First-principles data

We ran DFT-PBEsol on PbSiAs2 in I-42d, no. 122 and found that its computed band gap is 0.00 eV.
When Sc3InN (Pm-3m) is measured, the volume is 17.60 Å³/atom (diffraction). When antiperovskite Sc3InN in Pm-3m is calculated with DFT-HSE06, the volume is 17.6 Å³/atom.
When MgTiRhAl in F-43m, no. 216 is calculated with PET-OMAD-S+D3(BJ) (machine-learned potential), the energy of formation is -0.55 eV/atom.
When HgZn2CdSSe3 in Cm, no. 8 is calculated with DFT-PBEsol, the lowest optical phonon at the zone centre (negative if imaginary) is 26.30 cm⁻¹.
When W8Al3B in P422, no. 89 is calculated with MS1, the computed band gap is 0.00 eV.
When Ti4Mo in C2/m, no. 12 is calculated with DFT-PBEsol, the volume is 16.2 Å³/atom.
We ran SOGGA on ordered CGe0.5Si3.5 in R3m, no. 160 (remark: doubtful: it includes the strain energy of another functional's geometry) and found that its energy of formation is 0.30 eV/atom.
We ran r2SCAN-L on CsKLi2Te2 in P-3m1, no. 164 (remark: doubtful: the cell isn't fully relaxed) and found that its computed band gap is 2.86 eV.
When Ca3Zr2TiN6 in C2/m, no. 12 is calculated with MACE-MPA-0 (machine-learned potential), the lowest optical phonon at the zone centre (negative if imaginary) is -98.72 cm⁻¹.
We ran MACE-MPA-0 (machine-learned potential) on L12 MgAl3 and found that its volume is 17.8 Å³/atom.
We ran AM05 on Rb3NaCuI5 in Imm2, no. 44 and found that its energy of formation is -1.29 eV/atom.
When Mg3BN3 (magnesium boron nitride) in P4/mmm, no. 123 is calculated with PET-OMAD-S (machine-learned potential) (remark: without LO-TO splitting), the top optical phonon is 1739 cm-1.
When Ta4Au in I4/m, no. 87 is calculated with vdW-DF3-opt2, the volume is 17.8 Å³/atom.
When NaMgBO3 in P-1 is calculated with SevenNet-0 (machine-learned potential) (remark: without LO-TO splitting), the top optical phonon is 1243 cm-1.
When FeGa3 (P42/mnm) is measured, the highest zone-centre phonon is 332.5 cm⁻¹ (tetragonal, single crystal, 300 K, infrared reflectance). We ran DFT-PBEsol on FeGa3 (iron trigallide) in P4_2/mnm, no. 136 (remark: without LO-TO splitting) and found that its top optical phonon is 346 cm-1.
Measurements on B2S3 (phase not stated) find a band gap of 3.7 eV. We ran DFT-r2SCAN on B2S3 (boron sulfide) in Cmc2_1, no. 36 and found that its computed band gap is 2.44 eV.